Crystal	Space group	Case	Method	Remark	Calculated band gap [eV]	lab value
α-Zn3P2	-	-	HSE06	-	1.15	band gap 1.5 eV (tetragonal, direct)
Na2ZnGe2S6	Cc	at the r²SCAN equilibrium geometry	HSE06	-	3.49	band gap 3.25 eV
Ag2MoI4O14	C2/c	-	HSE06+D3	-	3.47	-
wurtzite-stannite Cu2MgSiS4	-	-	r2SCAN+D4	-	2.28	band gap 3.2 eV (powder, UV/Vis/NIR diffuse reflectance)
chalcopyrite CuAlS2	-	-	r2SCANh	-	3.01	band gap 3.5 eV (optical absorption and thermoreflectance)
KPb2Cl5	P2_1/c	based on the r²SCAN-rVV10 crystal structure	DD-r2SCANH with spin-orbit coupling	it relaxed far from the starting structure	4.95	band gap 4.79 eV (monoclinic)
AgBiP2S6	P-1	based on the r²SCAN-rVV10 crystal structure	G0W0@r2SCAN, plus r2SCAN's shift by spin-orbit coupling	-	1.74	band gap 1.7 eV (powder, 295 K, diffuse reflectance)
α-SrSiO3	C2/c	-	vdW-DF3-opt2	-	4.55	-
BiVO2(SeO3)2	P2_1/c	-	r2SCAN0	-	4.63	-
cubic TlMnCl3	-	-	r2SCAN+U+rVV10	-	4.18	-
RbSc(SeO3)2	P6_3mc	-	optB86b-vdW	-	4.14	optical gap 4.9 eV (298 K, UV-vis diffuse reflectance)
rhombohedral Sb2Te3	R-3m	on the r2SCAN+rVV10 structure	G0W0@r2SCAN	-	0.45	band gap 0.3 eV (300 K)
TlAgSe2	P-31m	on the r2SCAN+rVV10 structure	PBEsol-1/2	-	0.00	TlAgSe2 (phase not stated): band gap 0.72 eV
ScF3	Pm-3m	-	HSE06+D3	-	8.85	-
Tl3CuNb2Se12	P2_1/c	based on the r²SCAN-rVV10 crystal structure	HSE06 with spin-orbit coupling	-	1.62	-
c-Si	-	at the r²SCAN equilibrium geometry	QSGW with the vertex	-	1.28	band gap 1.1 eV (crystalline)